DFT-PBE predicts that Ni₆GeSi in P4/mmm (+2% strain applied along the [001] axis) has a volume of 11.2 Å³/atom.

DFT (r2SCAN) gives WP in I41md a density of states within about 0.2 eV of the Fermi level of 0.504 states/eV per atom and a mean Fermi velocity of 4.963 10⁵ m/s.

DFT-PBE gives Bi₃AsS₃ in R3m (remark: doubtful: it includes the strain energy of another functional's geometry) a formation energy of -0.08 eV/atom.

DFT (r2SCAN) predicts that hexagonal lanthana has a mean electronic relative permittivity of 4.485, a long-wavelength refractive index (mean over directions) of 2.118 and a birefringence (extraordinary less ordinary index) of -0.024. Measurements on La2O3 (P-3m1) find an electronic permittivity of 4 (from refractive index squared) and a refractive index of 2.03 (at 589 nm, only one index listed).

DFT (LDA) predicts that In₅GaSb₆ in C2/m (applied [010]–[001] shear of +3.6%) has a density of states within about 0.4 eV of the Fermi level of 0.544 states/eV per atom.

PET-MAD-S 1.6 (machine-learned potential) predicts that Zn₆Bi₃As in R3̄m (remark: without LO-TO splitting) has a highest zone-center phonon frequency of 180 cm-1.

DFT-PBEsol predicts that YInN₂ in P4/mmm has a shear modulus (Hill average) of 107.8 GPa, a Young's modulus (Hill average) of 265.9 GPa, an elastic constant C11 of 321.2 GPa, an elastic constant C12 of 79.33 GPa, an elastic constant C13 of 99.33 GPa and an elastic constant C33 of 300.7 GPa.

MACE-MPA-0 (machine-learned potential) gives Sn2STe in P4/mmm (at 1 GPa) a volume of 28.5 Å³/atom.

DFT-PBE predicts that HAlO2 in Pmn21 has a bulk modulus of 151 GPa. In experiments on HAlO2 (Pmn21), the bulk modulus is 162.9 GPa (single crystal, Brillouin scattering).

GFN1-xTB (tight binding) gives Ge2Si in I-4m2 (+2% biaxial strain in the (110) plane, other dimensions held) a lowest optical phonon at the zone centre (negative if imaginary) of 72.43 cm⁻¹.

SCAN predicts that LaZrNO₂ in I2₁2₁2₁ (lattice parameters set to LaTiNO₂ values) has a calculated smallest direct gap of 3.046 eV. As measured, unstrained LaZrNO2 (Pnma) has a band gap of 2.8 eV.

r²SCAN+D3(BJ) predicts that MgCdZn₂O₄ in Pm (applied [100]–[010] shear of +4.5%) has a hole mass (harmonic mean over directions) of 0.714 m_e.

DFT (r2SCAN) gives KBe₃NiF₉ in P6̄c2 a largest spin moment on one atom of 1.790 μB.

hybrid DFT (HSE06) predicts that RbFeZr₂O₆ in Amm2 (remark: not the ground state) has a calculated band gap of 2.87 eV.

PET-OMAD-S (machine-learned potential) predicts that PbSi₂N₄ in Cc has a shear modulus (Hill average) of 80.59 GPa and a Young's modulus (Hill average) of 211.9 GPa.

hybrid DFT (HSE06) predicts that KNaTa2Se6 in P4/mmm has a calculated band gap of 0.00 eV.